pyrite-type NiS2 by LDA → magnetic moment 0.00 μB/atom
hcp Ho by SCAN (remark: 4f moments left out) → Ho spin moment 0.12 μB [measured: ordered moment = 9.7 μB (for Ho, approximate, conical spin arrangement about c axis, neutron diffraction)]
zinc-blende AlN by OFR2 → calculated smallest direct gap 4.19 eV [measured: AlN (F-43m): smallest direct gap = 5.93 eV (film, spectroscopic ellipsometry)]
orthorhombic barium nickel fluoride BaNiF4 [Cmc21] by revPBE → low-frequency dielectric constant 13.6
anosovite-type Ta3N5 by rev-vdW-DF2 (remark: without LO-TO splitting) → highest Γ-point phonon frequency 879 cm-1 [measured: Ta3N5 (orthorhombic Ta3N5, Cmcm): highest zone-centre phonon = 910 cm⁻¹ (film, 300 K, Raman spectroscopy)]
yttrium aluminum garnet (Y3Al5O12) by PBEsol, at 300 K with vibrations, on the crystal relaxed again in that → average volume per atom 10.9 Å³ per atom [measured: volume = 10.77 Å³/atom (293 K, diffraction)]
B1 AgBr by LDA → calculated smallest direct gap 2.62 eV [measured: AgBr (phase not stated): smallest direct gap = 4.44 eV (4.2 K, exciton peak plus binding energy, optical absorption)]
orthorhombic cobalt iron oxide CoFe2O4 [Imma] by PBE+D3 (remark: D3 may have made this false) → effective isotropic shear modulus μ 57.2 GPa, E (polycrystalline average) 155 GPa, effective isotropic Poisson ratio 0.354 [measured: CoFe2O4 (Fd-3m): Poisson's ratio = 0.307 (polycrystal, 95% dense, ultrasonic longitudinal and transverse speeds)]
α-KNO3 [Pnma] by RPBE → low-frequency dielectric constant 5.7 [measured: static permittivity = 4.99 (291 K, at 63 MHz, powder value converted to compact solid, high-frequency powder measurement)]
orthorhombic calcium niobium oxide CaNb2O6 [Pbcn] by PBE+D3 → lattice constant a 14.998 Å, lattice parameter b 5.799 Å, unit-cell edge length c 5.220 Å [measured: a = 14.926, b = 5.752, c = 5.204 Å (diffraction, on the paper's own axes)]
AuBe5-type ZrNi5 [F-43m] by BEEF-vdW → magnetic moment 0.11 μB/atom
YbTe [Fm-3m] by HSE06+D3 → lattice constant a 6.242 Å [measured: a = 6.357 Å]